Calculated properties

Compound & Space group & Case & Method & Volume [Å³/atom] & experiment \\
\hline
C$_{2}$Cu$_{4}$MnS$_{2}$ & P1 & - & r2SCAN+rVV10 & 14.1 & - \\
Ti$_{4}$Te$_{5}$ & I4/mmm, no. 139 & - & r2SCAN+rVV10 & 23.4 & - \\
CsNi4As7 & R-3 & - & r2SCAN & 26.0 & - \\
ScIn3S6 & I41md & - & r2SCAN+rVV10 & 23.4 & - \\
RbLiCl2 & P41212 & - & PBE0 & 28.7 & - \\
Mo$_{3}$S$_{7}$ & C2, no. 5 & - & r2SCAN+rVV10 & 19.4 & - \\
Bi$_{4}$Ba$_{3}$ & I4/mmm, no. 139 & NM calculation & r2SCAN & 40.0 & - \\
Sc5Hf3Ni8 & Pm-3m & - & PBEsol & 15.4 & - \\
MgSe & P4/nmm, no. 129 & - & r2SCAN+rVV10 & 23.8 & - \\
BaZnO2 & P3121 & - & r2SCAN & 16.8 & volume 16.84 Å³/atom (diffraction) \\
Bi2B9S9 & P-1 & no spin & r2SCAN+rVV10 & 17.4 & - \\
Ru$_{3}$S & P4/nmm, no. 129 & - & r2SCAN+rVV10 & 15.9 & - \\
WZn$_{2}$O$_{5}$ & C2, no. 5 & - & r2SCAN & 11.3 & - \\
Fe$_{2}$O$_{3}$ & Pna2$_{1}$, no. 33 & - & r2SCAN+U & 10.7 & volume 10.56 Å³/atom (diffraction) \\
Ta$_{2}$ZrO$_{6}$ & P2$_{1}$/c, no. 14 & - & HSE06 & 12.0 & - \\
SnN2O6 & P21 & - & r2SCAN+rVV10 & 12.4 & - \\
ScHf2O6 & P-62m & - & PBEsol & 9.6 & - \\
WBe$_{3}$ZnN$_{4}$ & R3m, no. 160 & - & r2SCAN & 8.4 & - \\
CoBi3 & P21/c & - & r2SCAN+rVV10 & 26.1 & - \\
CuLiNaOF$_{2}$ & P1, no. 1 & - & r2SCAN & 10.8 & - \\
YKP$_{2}$O$_{7}$ & P2$_{1}$/c, no. 14 & - & r2SCAN+rVV10 & 15.2 & - \\
NbCrO$_{5}$ & P2$_{1}$/c, no. 14 & - & r2SCAN+U+rVV10 & 12.8 & - \\
HgZn2In4Se9 & P1 & - & r2SCAN+rVV10 & 27.0 & - \\
Ni2AlSi & Fm-3m & - & PBEsol & 11.2 & - \\
InHfSbS5 & P21/m & - & r2SCAN+rVV10 & 24.1 & - \\
CaAl2TaS6 & P-1 & - & r2SCAN & 21.3 & - \\
Mn$_{12}$Ti$_{12}$N$_{5}$ & F-43m, no. 216 & - & PBEsol & 11.5 & - \\
Ni$_{15}$S$_{32}$ & C2/m, no. 12 & - & r2SCAN & 15.8 & - \\
Ca2Cu5CoO8 & P-4m2 & - & r2SCAN+U & 10.8 & - \\
Sn$_{2}$Pb$_{2}$CaBa & P-3m1, no. 164 & - & r2SCAN & 34.1 & - \\
AgGeSiTe$_{4}$ & P1, no. 1 & - & r2SCAN+rVV10 & 30.1 & - \\
Ir$_{7}$Fe$_{4}$Mo & R3m, no. 160 & - & r2SCAN & 13.7 & - \\